Crystal & Symmetry & System & Theory & Result & experiment \\
\hline
Na$_2$Li$_4$GeSbS$_2$ & I$\bar{4}$m2, tetragonal & - & vdW-DF3-opt2 & formation energy -0.8 eV/atom & - \\
SnGe$_2$N$_2$ & Cmc2$_1$, orthorhombic & - & r²SCAN & density 5.42 g/cm³; energy above competing phases 109 meV/atom; cohesive energy 4.12 eV/atom & - \\
anti-bixbyite Mg$_3$N$_2$ & - & - & r²SCAN & density 2.74 g/cm³; energy above competing phases -366 meV/atom; cohesive energy 3.86 eV/atom & density 2.71 g/cm³ (specific gravity), cohesive energy 439.58 kcal/mol (0 K) \\
Mg$_5$Hg$_2$Ga & I4/mcm, tetragonal & - & r²SCAN & ratio of the second-greatest to the greatest of the three principal plasma energies 0.81; share of sunlight that a flat surface absorbs 17 %; transmittance of daylight through a film 10 nm thick 18 %; plasmonic quality −ε1/ε2 at 532 nm 1.80; reflectance at 532 nm 82 %; contrast of the reflectance between polarisations at 532 nm 5 points & - \\
KBaHfTaO$_6$ & F$\bar{4}$3m, cubic & - & r²SCAN & shear modulus 117 GPa; Young's modulus 291 GPa & - \\
B$_5$PS & P6$_3$mc, hexagonal & - & r²SCAN & bulk modulus 152 GPa & - \\
Zr$_3$TiN$_4$ & Pm$\bar{3}$m, cubic & - & r²SCAN & density 6.80 g/cm³; cohesive energy 7.00 eV/atom; states at Fermi level 0.371 per eV per atom & - \\
TbCu2Al & Fm-3m & - & r²SCAN & logarithmic mean energy of the phonons that couple in r2SCAN 7.5 meV; London penetration depth without defects in r2SCAN 50 nm; coherence length without defects in r2SCAN 784 nm; product of λ and the phonons' mean square energy in r2SCAN 98 meV² & - \\
PtGeS & Pca2$_1$, orthorhombic & - & r2SCAN+rVV10 & volume 17 Å³/atom & - \\
Ge$_{13}$Se$_3$ & Pmma, orthorhombic & - & HSE06 & net magnetic moment 0.0 μB/atom & - \\
YNi$_2$B$_2$C & I4/mmm, tetragonal & - & r²SCAN & density 6.18 g/cm³; cohesive energy 6.13 eV/atom; states at Fermi level 0.545 per eV per atom & - \\
ThRu4As10P2 & Pmmm & - & Boltzmann equation in r2SCAN & share of the lattice thermal conductivity that is tunnelling between modes at 300 K by the Boltzmann equation in r2SCAN 7.72 %; mean width of the phonons, as a share of their frequency, in r2SCAN at 300 K 0.7 % & - \\
RbAg$_2$Au$_3$ (11$\bar{2}$0) & P6/mmm, hexagonal & - & r²SCAN & work function 3.8 eV & - \\
La2NiBi6 & P-4m2 & - & r²SCAN & calculated band gap 0.0 eV & - \\
LiPd$_2$Sn & Fm$\bar{3}$m, cubic & - & r²SCAN & volume 16 Å³/atom & volume 15.36 Å³/atom (diffraction) \\
PbMgSc$_4$S$_8$ & F$\bar{4}$3m, cubic & - & HSE06 & formation energy -1.8 eV/atom & - \\
BaPdF4 & Cmc21 & - & HSE06 & calculated least direct gap 3.81 eV; calculated band gap with spin-orbit coupling 3.70 eV & - \\
SrMg(TeO$_3$)$_2$ & Pnma, orthorhombic & - & DD-RSH-CAM with spin-orbit coupling & calculated band gap 4.5 eV & - \\
Sc$_6$MgB$_8$N$_3$ & P$\bar{3}$m1, trigonal & - & r²SCAN & volume 10 Å³/atom & - \\
In$_3$S$_4$ & C2/m, monoclinic & - & r²SCAN & density 4.92 g/cm³; energy above competing phases 51 meV/atom; cohesive energy 3.40 eV/atom; states at Fermi level 0.17 per eV per atom & - \\
MoB2S4 & P-3m1 & - & r2SCAN+rVV10 & formation energy -0.7 eV/atom & - \\
TiH$_2$ & R$\bar{3}$m, rhombohedral & spin-orbit: if heavy & anisotropic Eliashberg theory in r2SCAN & superconducting temperature by anisotropic Eliashberg theory in r2SCAN, with any correction for spin-orbit coupling 0.6 K & - \\
RbCdAsTe3 & Pmn21 & - & r²SCAN & density 4.55 g/cm³; energy above competing phases 35 meV/atom; cohesive energy 2.44 eV/atom & - \\
Pr$_2$BC$_2$ & C2/m, monoclinic & - & r²SCAN & phonon-limited resistivity at 300 K 25 μΩ cm & - \\
IrPdIn2 & Fm-3m & - & Meep, on r2SCAN+rVV10 & contrast of the mask's dense lines 97.1 %; mask's difference in best focus between two pitches 5.6 nm & - \\
LiInSeS & F$\bar{4}$3m, cubic & - & r2SCAN+rVV10 & net magnetic moment 0.0 μB/atom & - \\
Rb$_2$WO$_3$(TeO$_3$) & P2$_1$3, cubic & - & HSE06 & formation energy -1.8 eV/atom & - \\
Y$_4$CON$_2$ & R$\bar{3}$m, rhombohedral & - & PBEsol & formation energy -1.8 eV/atom & - \\
ZnIn$_2$SnP$_4$ & I$\bar{4}$2m, tetragonal & - & HSE06 & calculated band gap 1.5 eV & - \\
WC-type RuB & - & - & phonons alone in PBEsol, at 300 K, with spin-orbit coupling & phonon-limited resistivity at 300 K, with spin-orbit coupling 6.27 μΩ cm; mean free path of electrons at 300 K, with spin-orbit coupling 17.5 nm & - \\
KSnSb & P6$_3$mc, hexagonal & temperature: 600, carriers: electrons, doping: 19 & phonons at Γ and the response to a field (r2SCAN+rVV10) & static permittivity, as AMSET was given it 11.9; polar phonon's effective energy 17 meV & - \\
Ca$_3$AgHgN$_3$ & I4mm, tetragonal & - & r2SCAN+rVV10 & bulk modulus 88 GPa & - \\